Computed values

2H-tin(IV) sulfide [No. 164], +1% (0001) biaxial strain / PBE+D3(BJ) / elastic constant C$_{33}$: 28.81 GPa / elastic constant C$_{44}$: 11.91 GPa / strain energy: 1.824 meV/atom / mean biaxial stress (tension positive): 1.435 GPa / Poisson's ratio ν$_{H}$ in the Hill approximation: 0.227; vs experiment: unstrained SnS2 (2H (also labelled 1T), trigonal berndtite, P-3m1): C33 = 39 GPa (single crystal, 295 K, rho*v_L^2 from time-domain Brillouin scattering velocity)
ScNiBi [No. 216], keeping the YNiBi lattice / DFT (PBEsol) / net magnetization: 0.00 Bohr magnetons per atom
zinc blende boron monophosphide, 20 GPa / DFT (PBEsol) / hole effective mass (harmonic mean over directions): 0.279 m_e / polycrystalline shear modulus in the Voigt-Reuss-Hill approximation: 184.7 GPa / aggregate Young's modulus Y (VRH): 441.0 GPa / elastic constant C$_{11}$: 429.8 GPa / elastic constant C$_{12}$: 145.6 GPa; vs experiment: BP (F-43m) at ambient pressure: shear modulus = 136 GPa, Young's modulus = 324 GPa, C11 = 315 GPa (293 K); BP (zincblende, F-43m) at ambient pressure: C12 = 100 GPa (298 K, Brillouin scattering)
O3-NaScO$_{2}$ [No. 166], -1% (0001) biaxial strain / PW91 / theoretical bandgap energy: 3.96 eV
Al$_{2}$NP [No. 115] / PET-OMAD-S (machine-learned potential) / polycrystalline shear modulus in the Voigt-Reuss-Hill approximation: 66.13 GPa / aggregate Young's modulus Y (VRH): 168.2 GPa / elastic constant C$_{11}$: 231.2 GPa / elastic constant C$_{12}$: 44.17 GPa / elastic constant C$_{13}$: 94.77 GPa / elastic constant C$_{33}$: 176.2 GPa
scheelite-type calcium selenate / DFT (PBEsol) / bulk modulus B: 85 GPa
RuO2 [P42/mnm], -3% biaxial strain in the (001) plane / r2SCAN meta-GGA / electronic density of states near the Fermi level (within about 0.2 eV): 0.426 states/eV per atom / strain energy: 28.18 meV/atom / mean biaxial stress (tension positive): -15.33 GPa
Na [P63/mmc] / DFT (PBE) / bulk resistivity × MFP, basal plane: 14.08 10⁻¹⁶ Ω m² / ρλ along the c-axis: 14.03 10⁻¹⁶ Ω m²
Lu$_{2}$HfB$_{6}$ [No. 166] / DFT (PBEsol) / average volume per atom: 10.5 A^3/atom
TiNbC [No. 160] / DFT (PBEsol) / bulk modulus B: 184 GPa
hexagonal trilithium phosphide [No. 194] / DFT (PBEsol) / theoretical bandgap energy: 0.60 eV
hcp lanthanum metal, -0.75% (10$\bar{1}$0) biaxial strain / WC (remark: doubtful) / Fermi-surface average of v$_{F}$: 2.959 10⁵ m/s
TiAgAl$_{2}$ [No. 123] / r2SCAN meta-GGA (remark: without LO-TO splitting) / highest optical phonon frequency at Γ: 298 cm-1
LiCuGa2Te4 [I-4] / PET-OMAD-S (machine-learned potential) / average volume per atom: 27.9 A^3/atom
CsCl-type TiFe, keeping the TiRu lattice / WC / Fermi-surface average of v$_{F}$: 3.837 10⁵ m/s / maximum local spin moment: 0.000 Bohr magnetons
3R-silver indium oxide, +2.4% (0001) biaxial strain / PET-MAD-S 1.6 (machine-learned potential) / strain energy: 9.842 meV/atom / mean biaxial stress (tension positive): 4.288 GPa
Zn$_{2}$SeO [No. 115] / DFT (PBEsol) / bulk modulus B: 93 GPa
tantalum metal [No. 229], +1% (001) biaxial strain / DFT (PBE) / average volume per atom: 18.4 A^3/atom; vs experiment: unstrained Ta (Im-3m): volume = 18.01 Å³/atom (diffraction)
YGaN$_{2}$ [No. 115], +0.75% (110) biaxial strain / HSE06@PBE / theoretical bandgap energy: 1.58 eV
macedonite (lead titanium oxide), +2% (001) biaxial strain / vdW-DF2 / theoretical bandgap energy: 1.78 eV
tetragonal diplatinum silicide, uniaxial strain ε = +0.75% along [100] / CHGNet 0.3.0 (machine-learned potential) (remark: doubtful) / strain energy: 0.230 meV/atom / uniaxial stress (+ tensile, − compressive): 0.635 GPa
zinc blende aluminium phosphide, +1% (001) biaxial strain / DFT (PBEsol) (remark: doubtful: the result may have an error that comes from the set-up or the analysis) / effective mass of electrons: 0.34 m_e
brucite MgH$_{2}$O$_{2}$ [No. 164], uniaxial strain ε = +1% along [11$\bar{2}$0] / GW (G₀W₀@PBE) / theoretical smallest valence-to-conduction band gap at the same k-point: 7.400 eV
AlMo$_{3}$ [No. 123] / EAM (force field) (remark: doubtful: it relaxed to a cell whose proportions differ from the given one's by over 8%) / lowest zone-center optical phonon frequency (negative if imaginary): 135.7 cm-1
TaMo [No. 221] / DFT (PBEsol) / average volume per atom: 16.3 A^3/atom
B2 W$_{0.5}$Mo$_{0.5}$ / DFT (PBEsol) / average volume per atom: 15.5 A^3/atom
CoW$_{2}$ [No. 225] / DFT (PBE) / average volume per atom: 15.9 A^3/atom
platinum [No. 225] / DFT (PBE) / electronic density of states near the Fermi level (within about 0.2 eV): 1.873 states/eV per atom / Fermi-surface average of v$_{F}$: 4.122 10⁵ m/s / polycrystalline shear modulus in the Voigt-Reuss-Hill approximation: 52.41 GPa / aggregate Young's modulus Y (VRH): 147.0 GPa / elastic constant C$_{11}$: 308.6 GPa / elastic constant C$_{12}$: 222.0 GPa; vs experiment: shear modulus = 61 GPa (fcc), Young's modulus = 168 GPa (isotropic), C11 = 346.7 GPa (fcc, 298 K), C12 = 251 GPa (fcc)
Ti2InN [P63/mmc] / DFT (PBE) / theoretical bandgap energy: 0.00 eV; vs experiment: band gap = 0 eV (Cr2AlC type, a metal, no gap)
K7LiS4 [P-43m] / DFT-LDA / heat of formation: -1.15 eV per atom
L10 AuCu, (001) biaxial strain, ε$_{∥}$ = +1.5%, ε$_{⊥}$ = 0 / PET-OMat-S (machine-learned potential) (remark: without LO-TO splitting) / highest optical phonon frequency at Γ: 173 cm-1
Sc2InN3 [P-3m1] / DFT (PBEsol) / bulk modulus B: 202 GPa